Calculated properties

O3-sodium cobalt oxide in R-3m was studied in GGA-PBE, where its volume equals 10 Å^3/atom.
TaMo5 in P2/m (uniaxial strain ε = +1.5% along [010]) was studied in LDA, where its volume equals 15 Å^3/atom.
Within AM05, ordered Si0.5Ge0.5 in P1 (at 2.5 gigapascals) is found to have a volume of 19 Å^3/atom.
In experiments on Zr2Ni12P7 (P-6), the volume is 11.93 Å³/atom (diffraction). Zr2Ni12P7 in P-6 was studied in GGA-PBE, where its volume equals 12 Å^3/atom.